Mg3Au4Al in I4/mmm; r2SCAN+SOC; DOS within ~0.2 eV of E_F 0.246 states/eV per atom
Mg3CdZn3O7 in R3m, no. 160, (0001) biaxial strain, ε = +1.2%; DFT-PBEsol; m_e* 0.20 m₀
Cs3RbO2 in P-4m2; DFT (LDA) (remark: without LO-TO splitting); highest-frequency Γ mode without LO–TO splitting 286 cm⁻¹
MoIr2 in P6/mmm, no. 191; DFT-HSE06; DOS within ~0.2 eV of E_F 0.631 states/eV per atom; Fermi velocity averaged over the Fermi surface 6.953 10⁵ m/s
Sc4C3P in R-3m, no. 166; TM; formation enthalpy -0.54 eV/atom
BaAl2ZrO6 in P4/mmm, no. 123, under 5 GPa; DFT-r2SCAN; cell length a 3.717 angstrom; c-axis lattice parameter 7.401 angstrom; volumetric mass density 6.147 g/cm³; average distance from each atom to its closest neighbor 1.985 angstrom; shortest Zr nearest-neighbour distance 2.439 angstrom; maximum first-shell bond length around zirconium 2.628 angstrom
Ga5Al3Se5S3 in P3m1, no. 156, under 3 GPa; HSE12; theoretical E_g^dir 2.701 eV
Ca3SiO in Pnma, -2.25% uniaxial strain along [100]; DFT-HSE06; cell length a 6.505 angstrom; unit-cell parameter b 9.452 angstrom; c-axis lattice parameter 6.704 angstrom; volumetric mass density 2.648 g/cm³; average distance from each atom to its closest neighbor 2.500 angstrom; shortest Si nearest-neighbour distance 3.098 angstrom; vs measured: Ca3SiO (Pnma): a = 6.666, b = 9.426, c = 6.676 Å (diffraction, on the paper's own axes)
MgAl2O4 in Cmcm, no. 63; DFT-r2SCAN; Debye characteristic temperature from elastic data 952.0 K; vs measured: MgAl2O4 (spinel, Fd-3m): Debye temperature 850 K (single crystal)
NbCo2 in P6_3/mmc, no. 194, (10-10) biaxial strain, ε = -3%; DFT-HSE06 (remark: doubtful: the reference from which the result counts may be unsound); strain energy E_s -8.009 meV per atom; average in-plane normal stress (+ tensile, − compressive) -3.043 GPa
TiPdHg2 in P4/mmm; DFT-PBEsol (remark: not the ground state); theoretical bandgap energy 0.00 eV
Mg3CdS4 in P-43m, no. 215; TASK; theoretical E_g^dir 4.520 eV
ZrRuCoGa in F-43m, no. 216; DFT-r2SCAN; Debye characteristic temperature from elastic data 441.9 K
Ag2Cu2Zn in R-3m, no. 166; DFT-r2SCAN; mean atomic volume 14.4 Å³/atom
Ge2H6O2S in Cmcm, no. 63; PBEsol+D3(BJ); m_e* 0.77 m₀
SnO in Cmce, no. 64; DFT (LDA) (remark: doubtful: it relaxed to a cell whose proportions differ from the given one's by over 8%); m_e* 0.23 m₀
CrCo2B4 in Immm, no. 71; DFT-PBEsol; formation enthalpy -0.47 eV/atom
Ba2BiTaO6 in C2/m; DFT-PBEsol; volumetric mass density 8.086 g/cm³; average distance from each atom to its closest neighbor 2.167 angstrom; cell length a 10.42 angstrom; unit-cell parameter b 6.019 angstrom; c-axis lattice parameter 6.099 angstrom; ∠(a, c) of the conventional cell 125.2 °
NaBiHf2O6 in C2/m, no. 12, constrained to the NaBiTi2O6 lattice; DFT-r2SCAN; m_e* 1.34 m₀
gamma-glycine (C2H5NO2), under 1 GPa; HSE06+D3 (remark: doubtful); hole effective mass (harmonic mean over directions) 5.178 m₀
Cu2CdSiSe2Te2 in Fmm2, no. 42, (100) biaxial strain, ε = -0.75%; PET-OMAD-S (machine-learned potential); strain energy E_s 0.798 meV per atom; average in-plane normal stress (+ tensile, − compressive) -0.717 GPa
rock-salt ScN in Fm-3m, no. 225, (110) biaxial strain, ε = +1.5%; HSE12; theoretical bandgap energy 1.18 eV; vs measured: unstrained ScN (Fm-3m): band gap 0.9 eV
InGa3PAs2Sb in P1, no. 1; DFT-r2SCAN; hole effective mass (harmonic mean over directions) 0.098 m₀
Mo2PdNiSi2 in F-43m, no. 216; PET-OMat-S (machine-learned potential) (remark: without LO-TO splitting); highest-frequency Γ mode without LO–TO splitting 329 cm⁻¹
Mg2Hg4SSe5 in P3m1, no. 156, (0001) biaxial strain, ε = -3%; r2SCAN-L; strain energy E_s 11.49 meV per atom; average in-plane normal stress (+ tensile, − compressive) -2.175 GPa
NbW2Mo8 in C2/m; TM; DOS within ~0.4 eV of E_F 0.542 states/eV per atom
Pt7Cu in Fm-3m, no. 225; LAK; theoretical bandgap energy 0.00 eV
zinc-blende SnGe; AM05; DOS within ~0.2 eV of E_F 0.043 states/eV per atom; isotropic shear modulus μ (Hill approximation) 31.07 GPa; aggregate Young's modulus Y (VRH) 77.41 GPa; C11 80.78 GPa; C12 35.76 GPa; C44 38.55 GPa
TiTaGaC in P-3m1, no. 164; PET-MAD-S 1.6 (machine-learned potential); mean atomic volume 13.9 Å³/atom
In3Ga2N3Sb2 in Imm2, no. 44; SevenNet-0 (machine-learned potential); formation enthalpy 0.01 eV/atom
FeZn2Ag in P4/mmm; DFT-PBEsol; volumetric mass density 9.002 g/cm³; average distance from each atom to its closest neighbor 2.590 angstrom; cell length a 2.673 angstrom; c-axis lattice parameter 7.603 angstrom; mean distance between the zinc site and the 12 closest atoms 2.680 angstrom
Ti2Ni2Zn3 in C2/m, no. 12; MACE-MPA-0 (machine-learned potential); mean atomic volume 14.0 Å³/atom